First-principles data

Q: What does rev-vdW-DF2 give for the lithium oxide LiO₈ (C2/m)?
A: The average volume per atom is 10 Å³ per atom.

Task: estimate the GGA-PBE result for the lead zirconium tin oxide Pb₂ZrSnO₆ (Amm2).
Answer: average volume per atom 15 Å³ per atom

Task: estimate the rev-vdW-DF2 result for AlAuTeSe (P4/nmm).
Answer: average volume per atom 23 Å³ per atom

Task: estimate the SevenNet-0 (machine-learned potential) result for the calcium manganese selenide CaMnSe₂ (I4₁/amd).
Answer: average volume per atom 23 Å³ per atom

Task: estimate the WC result for CuAu-ordered AlGaN₂.
Answer: average volume per atom 11 Å³ per atom

Experimentally, unstrained ZrO2 (P21/c) has a volume of 11.70 Å³/atom (diffraction).
Q: What does GGA-PBE give for rutile-type ZrO₂ ((100)-plane biaxial strain: +2.4%)?
A: The average volume per atom is 13 Å³ per atom.

Q: What does GGA-PBEsol give for the rubidium platinum palladium carbide Rb₄PtPdC₄ (P3̄m1)?
A: The average volume per atom is 26 Å³ per atom.

Task: estimate the r²SCAN result for ZrHfSi₂Se₈ (C222).
Answer: average volume per atom 26 Å³ per atom

Task: estimate the GGA-PBE result for the zinc lead chloride ZnPbCl₆ (R3̄).
Answer: average volume per atom 26 Å³ per atom

Q: What does GGA-PBEsol give for the scandium indium aluminum nitride Sc₃In₂Al₃N₈ (C2/m)?
A: The average volume per atom is 11 Å³ per atom.

Q: What does revTPSS give for the indium gallium sulfide In₃GaS₆ (R3) ((0001)-plane biaxial strain: -1.5%)?
A: The average volume per atom is 21 Å³ per atom.

Measurements on Se (P3221) find a volume of 27.26 Å³/atom (diffraction).
Task: estimate the PBE+D2 result for trigonal Se.
Answer: average volume per atom 27 Å³ per atom

Task: estimate the GGA-PBEsol result for PbSiO₄ (Cmmm).
Answer: average volume per atom 11 Å³ per atom

Task: estimate the GGA-PBEsol result for In₂SbAs (P4̄m2).
Answer: average volume per atom 31 Å³ per atom

As measured, unstrained HfSiO4 (I41/amd) has a volume of 10.73 Å³/atom (diffraction).
Q: What does SevenNet-l3i5 (machine-learned potential) give for HfSiO₄ (F4̄3m) ((001)-plane biaxial strain: -0.8%)?
A: The average volume per atom is 23 Å³ per atom.

Q: What does rigid-ion Morse (force field) give for SnSi2O6 (C2) (+1.2% biaxial strain in the (010) plane)?
A: The average volume per atom is 15 Å³ per atom.